{"formula": "tetragonal ZnCu2Cl4", "sg": "#121", "case": "at 16 GPa", "xc": "GGA-PBEsol", "calculated direct band gap [eV]": 1.656}
{"formula": "K2PbHfTe4", "sg": "P2/m", "case": "at 1 GPa", "xc": "GGA-PBEsol", "V/N [Å3/atom]": 33.0}
{"formula": "hexagonal RbLaO2", "sg": "#194", "xc": "MACE-MPA-0 (machine-learned potential)", "V/N [Å3/atom]": 20.2, "measured": "RbLaO2 (R-3m): volume = 19.82 Å³/atom (diffraction)"}
{"formula": "tetragonal YFe2GeSi", "sg": "#107", "xc": "PBEsol+SOC", "magnetic moment per atom [Bohr magnetons per atom]": 0.06}
{"formula": "tetragonal WNi4", "sg": "#87", "xc": "HSE", "formation energy from the elements [eV per atom]": 0.06}
{"formula": "MgZnO2", "sg": "P-3m1", "xc": "TPSS", "calculated bandgap [eV]": 2.00, "measured": "Mg0.5Zn0.5O (alloy): band gap = 4.5 eV (film)"}
{"formula": "orthorhombic MgSnS3", "sg": "#62", "xc": "GGA-PBEsol", "remark": "doubtful", "direction-averaged optical dielectric constant": 10.56, "static refractive index n(0) averaged over directions": 3.250}
{"formula": "hexagonal SrAg5", "sg": "#191", "case": "+3% biaxial strain parallel to (11-20)", "xc": "r²SCAN", "remark": "without LO-TO splitting", "top zone-centre optical mode [cm-1]": 187}
{"formula": "rhombohedral BaMgTl2Cl6", "sg": "#148", "xc": "HSE", "calculated bandgap [eV]": 5.28}
{"formula": "Ti3WN2", "sg": "Imma", "xc": "HSE", "softest optical mode frequency at q = 0 (negative if unstable) [cm-1]": -53.43}
{"formula": "tetragonal NiLi3", "sg": "#123", "xc": "GGA-PBEsol", "second-order elastic constant C13 [GPa]": 21.14, "second-order elastic constant C33 [GPa]": 47.18, "second-order elastic constant C44 [GPa]": 11.53, "Drude ħω_p (rms average over x, y and z) [eV]": 5.737, "bare in-plane plasma frequency ωp,ab [eV]": 6.378, "ωp ∥ c [eV]": 4.172}
{"formula": "NbCo2Zn", "sg": "Fm-3m", "xc": "GGA-PBEsol", "formation energy from the elements [eV per atom]": -0.20}
{"formula": "SiS2", "sg": "Pnnm", "xc": "HSE", "calculated bandgap [eV]": 1.62}
{"formula": "trigonal Mg2Hg3Zn3Te8", "sg": "#156", "xc": "HSE", "me* [m0]": 0.09}
{"formula": "monoclinic LaAlSe2", "sg": "#11", "xc": "GGA-PBEsol", "remark": "without LO-TO splitting", "top zone-centre optical mode [cm-1]": 335}
{"formula": "tetragonal HfCo2Cu", "sg": "#123", "xc": "PET-OMat-S (machine-learned potential)", "remark": "without LO-TO splitting", "top zone-centre optical mode [cm-1]": 238}
{"formula": "tetragonal CoAu", "sg": "#129", "xc": "EAM (force field)", "V/N [Å3/atom]": 14.0}
{"formula": "trigonal ZrVSe2Te2", "sg": "#156", "xc": "vdW-DF2", "N(E) within ~0.2 eV of EF [states/eV per atom]": 0.606, "spin polarisation of the electronic states near the Fermi level [%]": 72.26, "highest spin moment of any atom [μB]": 1.450}
{"formula": "rhombohedral Sn3Ge3Pb4", "sg": "#160", "xc": "GGA-PBEsol", "remark": "without LO-TO splitting", "top zone-centre optical mode [cm-1]": 200}
{"formula": "trigonal SrGaAs", "sg": "#156", "xc": "PET-OMat-S+D3(BJ) (machine-learned potential)", "V/N [Å3/atom]": 25.3}
{"formula": "trigonal Hf3ZrB2S2", "sg": "#156", "xc": "GGA-PBEsol", "resistivity ρ at 300 K [micro-ohm cm]": 27.2}
{"formula": "orthorhombic Ti2Cr", "sg": "#63", "case": "at 2 GPa", "xc": "GGA-PBEsol", "V/N [Å3/atom]": 14.4}
{"formula": "rhombohedral SnGe2C", "sg": "#160", "case": "at 4 GPa", "xc": "r²SCAN+SOC", "N(E) within ~0.2 eV of EF [states/eV per atom]": 0.036}
{"formula": "triclinic Li2HgCl3I", "sg": "#1", "xc": "r²SCAN", "softest optical mode frequency at q = 0 (negative if unstable) [cm-1]": 31.21, "direction-averaged optical dielectric constant": 3.133, "static refractive index n(0) averaged over directions": 1.770}